When In2SeS (P-6m2) is calculated with PBE+D3(BJ), the volume is 28 Å³ per atom.
We ran PBEsol+D3(BJ) on zinc blende ZnS (F-43m) and found that its volume is 19 Å³ per atom. In the lab, ZnS (F-43m) shows a volume of 19.09 Å³/atom (diffraction).
When Na3BaSr2P3 (Amm2) is calculated with DFT (PBEsol), the hole mass (harmonic mean over directions) is 0.310 m_e, the shear modulus (Hill average) is 28.05 GPa, the Young's modulus (Hill average) is 67.91 GPa, the highest zone-centre vibration of the computed cell is 234.2 cm⁻¹, the energy of mixing from NaSrP and NaBaP in the P-62m structure is 2.858 meV/atom and the Poisson's ratio (Hill average) is 0.211.
We ran DFT (PBEsol) on Ge3N2O3 (Cmcm) and found that its volume is 11 Å³ per atom.
When Mg (Cmcm) is calculated with DFT (PBEsol), the volume is 22 Å³ per atom. When Mg (P63/mmc) is measured, the volume is 23.24 Å³/atom (diffraction).
When a sheet of 1T-HfSe2 (P-3m1) (thickness of 4 layers) is calculated with PBE+D3(BJ), the cleavage energy is 0.5 J/m².
When the neutral O vacancy (VO) (4-fold site) in Hf3NbO8 (I-42m) (calculated in a cell of 24 atoms) is calculated with DFT (PBEsol) (remark: doubtful), the density of states within about 0.4 eV of the Fermi level is 0.326 states/eV per atom.
We ran DFT (PBEsol) on the (100) surface of Ta5Nb (P2/m) (11.3 Å film) and found that its mean distance to the nearest neighbour is 2.707 Å, its distance between the film's outermost nuclei is 9.683 Å and its shortest distance between two atoms is 2.574 Å.
We ran HSE06@PBE on Cd2SeTe (P3m1) and found that its theoretical band gap is 0.9 eV.
We ran DFT (PBE) on Sc2YInO6 (R3) and found that its mean electron mass is 0.56 electron masses.
We ran DFT (PBEsol) on the (100) surface of CaC2-type LuC2 (I4/mmm) (7.0 Å film) and found that its work function is 3.6 eV.
When rutile VO2 (100) (P4_2/mnm) (slab thickness = 9.1 Å) is calculated with DFT (PBEsol), the density of states within about 0.2 eV of the Fermi level is 0.420 states/eV per atom, the spin polarisation near the Fermi level is 87.72 % and the largest spin moment on one atom is 1.340 μB.